Simulation summary

ZrTi2Cr2N5 (R3m), +1% uniaxial strain along [0001] by DFT-PBE → volume 10 Å³/atom
Pb₄Fe₃Ru (#146) by PET-OMat-S (machine-learned potential) → volume 20 Å³/atom
MgPbSeTe (#156) by PET-OMAD-S (machine-learned potential) → volume 34 Å³/atom
rock-salt cadmium sulfide (#225) by CHGNet 0.3.0 (machine-learned potential) → volume 21 Å³/atom; vs expt.: CdS (F-43m): volume 24.81 Å³/atom (diffraction)
Sn₃MgO₄ (#99) by rev-vdW-DF2 → volume 18 Å³/atom
lanthanum niobate (#88), -1.5% equibiaxial strain in (001) by DFT-PBEsol → volume 14 Å³/atom; vs expt.: unstrained LaNbO4 (C2/c): volume 13.85 Å³/atom (diffraction)
GaBP2 (P3m1) by PET-OMat-S (machine-learned potential) → volume 16 Å³/atom
2H-tungsten diselenide by DFT (LDA) → volume 20 Å³/atom; vs expt.: volume 20.26 Å³/atom (diffraction)